Simulation summary

Task: estimate the LDA result for Au₈O₃S [P4̄2m] (+0.8% (001) biaxial strain).
Answer: calculated E_g^dir 0.408 eV

Task: estimate the PBEsol result for VBaO₂S [P4/mmm].
Answer: average volume per atom 15.0 Å³/atom

Task: estimate the MACE-MPA-0 (machine-learned potential) result for ordered Cd₀.₇₅Hg₀.₂₅Se [Pm].
Answer: formation energy per atom -0.53 eV per atom

Q: What does MACE-MPA-0 (machine-learned potential) give for Zr₂TiSe₆ [Immm]?
A: The average volume per atom is 22.6 Å³/atom.

Q: What does SevenNet-l3i5 (machine-learned potential) give for Co₉Pt₂Mn [P3̄m1]?
A: The formation energy per atom is -0.01 eV per atom.

Task: estimate the PBEsol result for TaBiBa₂O₆ [Pmm2] (in the unit cell of Pb₂BiTaO₆) (remark: doubtful).
Answer: direction-averaged hole mass m_h (harmonic mean) 1.041 m_0

Task: estimate the r2SCAN result for RuTiSr₂O₆ [P4/mmm] (at 4 GPa).
Answer: D(E) averaged from about 0.2 eV below to about 0.2 eV above E_F 0.125 states/eV per atom

Q: What does PET-MAD-S 1.6 (machine-learned potential) give for wurtzite aluminum nitride (in the unit cell of GaN)?
A: The compression modulus is 144 GPa.
Experimentally, AlN (wurtzite, P63mc) has a bulk modulus of 208 GPa (powder, high-pressure XRD).

Q: What does PET-MAD-S 1.6 (machine-learned potential) give for PbLiAs [P4₂/mmc]?
A: The elastic constant C44 is 3.54 GPa.

Q: What does LDA give for ordered In₀.₅Ga₀.₅P [P3m1]?
A: The average volume per atom is 22.3 Å³/atom.

Task: estimate the r2SCAN+rVV10 result for ordered Ge₀.₅Si₀.₅C [P6̄m2] (+0.75% (0001) biaxial strain).
Answer: average volume per atom 15.4 Å³/atom

Task: estimate the optB86b-vdW result for CuAuTi₂Si₄ [P4̄m2] (at 15 GPa).
Answer: D(E) averaged from about 0.2 eV below to about 0.2 eV above E_F 0.430 states/eV per atom

Task: estimate the PBE result for MoNbTe₄ [P2₁/m].
Answer: D(E) averaged from about 0.4 eV below to about 0.4 eV above E_F 0.520 states/eV per atom

Q: What does PET-OMAD-S (machine-learned potential) give for Hg6S3Te2Se [P31m]?
A: The average volume per atom is 28.9 Å³/atom.

Task: estimate the GFN1-xTB (tight binding) result for ordered NbS₀.₇₅Se₁.₂₅ [P3m1] (+1.5% (0001) biaxial strain).
Answer: energy difference ΔE with respect to the unstrained lattice 3.217 meV atom⁻¹ and average of the two in-plane principal stresses (tension taken as positive) 1.699 GPa

Q: What does r2SCAN give for FeRuBi₂O₆ [R3]?
A: The D(E) averaged from about 0.2 eV below to about 0.2 eV above E_F is 0.594 states/eV per atom, the spin polarization near E_F is 2.38 % and the maximum local spin moment is 3.924 μB.

Task: estimate the PBEsol result for Sc3In2N5 [C2/m] (+1% uniaxial strain along [001], other dimensions held).
Answer: avg. NN distance r_NN 2.241 Å, minimum first-shell coordination distance d_min of Sc 2.208 Å and maximum first-shell bond length around scandium 2.303 Å

Q: What does PBE give for SnZnCdO₄ [Pmc2₁] (at 4 GPa)?
A: The electron effective mass is 0.15 m_0.

Q: What does HSE06@PBE give for ordered W₀.₅Mo₀.₅Te₂ [P6̄m2]?
A: The calculated bandgap is 1.11 eV.

Task: estimate the PBE result for HfWTi2Si4 [Pm] (+2% biaxial strain in the (010) plane).
Answer: average volume per atom 15.5 Å³/atom

Task: estimate the PBE+D3(BJ) result for ordered MoS₁.₅Se₀.₅ [P3̄m1].
Answer: calculated E_g^dir 1.585 eV

Q: What does PBEsol give for an isolated sheet of Ga₂In₂SSe₃ (strained -0.75% along both in-plane axes) (remark: doubtful)?
A: The valence band maximum below the vacuum level is 6.03 eV.

Q: What does HSE06@PBE give for SnHfS₄ [P3̄m1] (+0.8% (0001) biaxial strain)?
A: The calculated E_g^dir is 2.551 eV.

Q: What does PBE+D3(BJ) give for H2TaNbO6 [R3]?
A: The average volume per atom is 10.4 Å³/atom.

Q: What does PBEsol give for TiWSi₂ [P6̄m2]?
A: The formation energy per atom is -0.35 eV per atom.

Task: estimate the rev-vdW-DF2 result for Sn₃BaO₄ [Cm] (in the unit cell of PbSn₃O₄).
Answer: avg. NN distance r_NN 2.187 Å and mean distance d_avg of the 4 nearest atoms from the Ba site 2.545 Å

Task: estimate the LDA result for 4H-silicon carbide (-0.75% (0001) biaxial strain).
Answer: energy difference ΔE with respect to the unstrained lattice 2.418 meV atom⁻¹ and average of the two in-plane principal stresses (tension taken as positive) -4.777 GPa

Task: estimate the RPBE result for Ag₃ClBr₂ [P3̄m1] (remark: doubtful).
Answer: direction-averaged hole mass m_h (harmonic mean) 0.731 m_0

Q: What does RPBE give for VTa₃N₄O₄ [Cm] (-3% axial strain in the [010] direction)?
A: The energy difference ΔE with respect to the unstrained lattice is 9.299 meV atom⁻¹ and the uniaxial stress σ (positive in tension) is -7.199 GPa.

Q: What does RPBE give for Ta₂S₅ [Cmmm] (remark: doubtful: it includes the strain energy of another functional's geometry)?
A: The formation energy per atom is -0.55 eV per atom.

Task: estimate the HSE06@PBE result for ordered Cd₀.₂₅Zn₀.₇₅O [Cm].
Answer: calculated E_g^dir 1.926 eV
In experiments on Cd0.25Zn0.75O (alloy, P63mc), the band gap is 2.46 eV (film, near-band-edge luminescence).

Q: What does HSE06@PBE give for 8H-zinc sulfide [P6₃mc] (-2% (0001) biaxial strain)?
A: The calculated E_g^dir is 3.453 eV.
Experimentally, unstrained ZnS (8H, P63mc) has a band gap of 3.83 eV.